DFT results

When NiPtCo$_6$ (C2/m, no. 12) (+1.2% uniaxial strain along [100]) is calculated with PET-OMat-S (machine-learned potential), the volume is 11.6 Å³ per atom. When LaGaAsBi (C222$_1$, no. 20) (at 1.5 GPa) is calculated with PBEsol, the volume is 25.2 Å³ per atom. We ran PBEsol on Zr3CoSi3 (C2/m) and found that its volume is 16.1 Å³ per atom. When Pt$_6$Ni$_2$Co$_3$Rh (I4/mmm, no. 139) is calculated with HISS (remark: doubtful: the cell isn't fully relaxed), the volume is 14.1 Å³ per atom. We ran BEEF-vdW on TiCs$_2$Br$_4$I$_2$ (Immm, no. 71) and found that its volume is 41.9 Å³ per atom. We ran rSCAN on ZrGe2 (P6222) and found that its volume is 18.0 Å³ per atom. Measurements on ZrGe2 (Cmcm) find a volume of 17.78 Å³/atom (diffraction). When BiAuCa (P6$_3$/mmc, no. 194) (at 4 GPa) is calculated with BEEF-vdW, the volume is 26.3 Å³ per atom. Experiment gives BiAuCa (F-43m) at ambient pressure a volume of 26.80 Å³/atom (diffraction). When Si$_3$C$_2$Sn (P3m1, no. 156) (+1.5% biaxial strain in the (0001) plane) is calculated with BEEF-vdW, the volume is 16.0 Å³ per atom. When AsCl$_5$ (C2/m, no. 12) is calculated with HSE06+D3, the volume is 28.5 Å³ per atom. We ran rev-vdW-DF2 on Sn$_3$HfS$_6$Se$_2$ (P3m1, no. 156) and found that its volume is 23.7 Å³ per atom. We ran HSE06 on VGeO$_4$ (I-4, no. 82) and found that its volume is 18.4 Å³ per atom. We ran PET-OMat-S (machine-learned potential) on BaPdBi2 (Cmcm) and found that its volume is 31.9 Å³ per atom. We ran r²SCAN+D3(BJ) on NOClF$_4$ (I4cm, no. 108) and found that its volume is 13.6 Å³ per atom. We ran MACE-MPA-0 (machine-learned potential) on CoMn (Pm-3m, no. 221) (+3% uniaxial strain along [001]) and found that its volume is 12.0 Å³ per atom. When Sc$_8$AsP$_5$Se$_2$ (Immm, no. 71) is calculated with HSE06, the volume is 19.2 Å³ per atom. When Cd$_6$Cs$_3$Rb$_3$AsP$_5$ (P31m, no. 157) is calculated with r²SCAN, the volume is 31.8 Å³ per atom. We ran PBEsol on Pb2Mg2SSe3 (P4mm) (at 3 GPa) and found that its volume is 23.0 Å³ per atom. When Cr$_2$YSi$_2$ (I4/mmm, no. 139) (-1% biaxial strain in the (001) plane) is calculated with PBEsol, the volume is 15.5 Å³ per atom. When Ru$_2$Fe$_2$Ti$_2$ZrHf (P-4m2, no. 115) is calculated with PBEsol, the volume is 14.7 Å³ per atom. When Zn$_2$Pd$_5$Cd (P4/mmm, no. 123) is calculated with r²SCAN, the volume is 15.1 Å³ per atom. We ran r²SCAN on Be$_2$Pb$_3$S$_5$ (C2/m, no. 12) and found that its volume is 22.6 Å³ per atom. We ran SevenNet-0 (machine-learned potential) on TiNb5NiPt (Pmm2) and found that its volume is 17.1 Å³ per atom. We ran PBEsol on Al$_5$Ni$_4$Pt (P4/m, no. 83) (-2% biaxial strain in the (001) plane) and found that its volume is 12.2 Å³ per atom. When C$_6$H$_6$N$_2$OS$_2$ (P2$_1$, no. 4) is calculated with r²SCAN+D3(BJ)-ATM, the volume is 11.3 Å³ per atom. Experimentally, it has a volume of 11.79 Å³/atom (203 K, diffraction). We ran optPBE-vdW on Cu$_2$AlRh (Pmm2, no. 25) (-3% biaxial strain in the (001) plane) and found that its volume is 13.0 Å³ per atom. We ran PBEsol on CuSr (Pm-3m, no. 221) and found that its volume is 25.1 Å³ per atom. We ran HSE06 on Sn$_6$SiGe$_3$ (Imm2, no. 44) (at 2 GPa) and found that its volume is 28.6 Å³ per atom. We ran PET-OMat-S (machine-learned potential) on RuIrMnTi (P4$_2$/mmc, no. 131) and found that its volume is 14.3 Å³ per atom. We ran r²SCAN+rVV10 on Al$_2$B$_4$SbPAs$_4$ (Cm, no. 8) and found that its volume is 16.8 Å³ per atom. When BiCu$_2$LaO$_2$Te$_2$ (Cmm2, no. 35) (P4mm order) is calculated with r²SCAN, the volume is 20.1 Å³ per atom. We ran rVV10 on C$_2$F$_3$N (P2$_1$/c, no. 14) (at 1.5 GPa) and found that its volume is 12.7 Å³ per atom. When CoFe7 (Fm-3m) is calculated with MS1 (remark: doubtful: the run may have ended in a false, metastable or unconverged electronic or spin state), the volume is 11.0 Å³ per atom.